Crystal & Symmetry & Functional & Average volume per atom [Å^3/atom] & measured \\
\hline
orthorhombic disilver selenide & #62 & PET-OMAD-S (machine-learned potential) & 19.4 & Ag2Se (P212121): volume = 19.80 Å³/atom (diffraction) \\